Calculated properties

At the RPBE+D3 level, ordered K0.5Na0.5H (No. 123) (shear strain of +1.5% between the [110] and [001] directions) (remark: without LO-TO splitting) shows a highest zone-center phonon of 760 cm⁻¹.

At the DFT (PBE) level, ordered Si0.375Ge0.625 (No. 215) shows a formation energy of 0.0 eV per atom.

At the PET-OMAD-S+D3(BJ) (machine-learned potential) level, 1T-HfS2 ((0001) plane strained biaxially by +3%, remaining dimensions unchanged) shows an energy relative to the unstrained cell of 18.61 meV/atom and a mean in-plane stress, positive in tension of 4.700 GPa.

According to CHGNet 0.3.0 (machine-learned potential), otavite (CdCO3) (No. 167) ((0001)-plane biaxial strain: +3%) has a volume of 12 Å³ per atom. As measured, unstrained CdCO3 (R-3c) has a volume of 11.39 Å³/atom (diffraction).

According to DFT (PBE), AlCo (P4/nmm) (remark: doubtful: it includes the strain energy of another functional's geometry) has a formation energy of -0.2 eV per atom. In the lab, AlCo (Pm-3m) shows a formation enthalpy of -108 kJ/mol.

According to WC, TiVO4 (No. 65) has a density of states within about 0.2 eV of the Fermi level of 0.483 states/eV per atom, a spin polarisation near the Fermi level of 99.05 % and a largest spin moment on one atom of 0.843 μB.

At the PBE+D3(BJ) level, ordered Ge0.9Si0.1 (No. 160) (remark: doubtful) shows an electron effective mass of 0.03 electron masses.

At the r2SCAN meta-GGA level, ordered Sn0.125Si0.875C (No. 8) (remark: doubtful) shows an electron effective mass of 0.35 electron masses.

According to PET-OMat-S (machine-learned potential), MgZnSSe (No. 156) ((0001)-plane biaxial strain: +1%) has an energy relative to the unstrained cell of 1.404 meV/atom and a mean in-plane stress, positive in tension of 0.946 GPa.

At the DFT (PBEsol) level, CdNiSeTe (No. 8) shows a density of states within about 0.4 eV of the Fermi level of 0.707 states/eV per atom.

According to DFT (PBEsol), PtPdGa2 (No. 123) has a density of 12.54 g/cm³, a mean distance to the nearest neighbour of 2.664 Å, a lattice constant a of 3.087 Å and a mean distance from the Pd site to its 8 nearest neighbours of 2.662 Å.

According to MACE-MPA-0+D3(BJ) (machine-learned potential), Mo2SSe2Te (No. 156) has a lowest optical phonon at the zone centre (negative if imaginary) of 18.54 cm⁻¹.

According to PBE+D3(BJ), Zr5AsPTe4 (R3m) (+2% biaxial strain in the (0001) plane) has a strain normal to the (0001) plane of -1.722 %.

According to r2SCAN meta-GGA, GeSi2 (I-4m2) has an elastic constant C33 of 155.7 GPa, an elastic constant C44 of 80.58 GPa, a Poisson's ratio (Hill average) of 0.199, a Vickers hardness (empirical estimate) of 10.04 GPa, a longitudinal speed of sound in a polycrystal of 7.202 km/s and a transverse speed of sound in a polycrystal of 4.414 km/s.

At the SevenNet-0 (machine-learned potential) level, SrLa2SnO6 (No. 14) shows a lowest optical phonon at the zone centre (negative if imaginary) of 57.41 cm⁻¹.

At the DFT-LDA level, ordered Ta0.5Nb0.5N (No. 187) (uniaxially strained by +1.5% along [11-20]) shows a density of states within about 0.2 eV of the Fermi level of 0.084 states/eV per atom, an energy relative to the unstrained cell of 3.734 meV/atom and a uniaxial stress, positive in tension of 7.829 GPa.

At the DFT (PBEsol) level, NaPF6 (No. 148) shows a formation energy of -2.8 eV per atom.

At the PBE+D3 level, Ge7C (Cm) shows a calculated band gap of 0.0 eV.

At the rVV10 level, AgNO2 (Imm2) shows an electron effective mass of 1.65 electron masses.

According to SevenNet-0 (machine-learned potential), HfMo3N4 (No. 10) has a lowest optical phonon at the zone centre (negative if imaginary) of -105.5 cm⁻¹.

At the DFT (PBEsol) level, ordered SnSe0.2Te0.8 (No. 139) shows a volume of 30 Å³ per atom.

According to DFT (PBE), RuNiSi (No. 216) (remark: without LO-TO splitting) has a highest zone-center phonon of 282 cm⁻¹.

At the PET-OMat-S (machine-learned potential) level, TaV3O8 (No. 65) ((100)-plane biaxial strain: -0.8%) shows an energy relative to the unstrained cell of 2.443 meV/atom and a mean in-plane stress, positive in tension of -4.598 GPa.

According to DFT (PBEsol), MgZn4S5 (R3m) (+3% biaxial strain in the (0001) plane, other dimensions held) has a hole mass (harmonic mean over directions) of 0.459 m_e, an energy relative to the unstrained cell of 17.30 meV/atom and a mean in-plane stress, positive in tension of 4.570 GPa.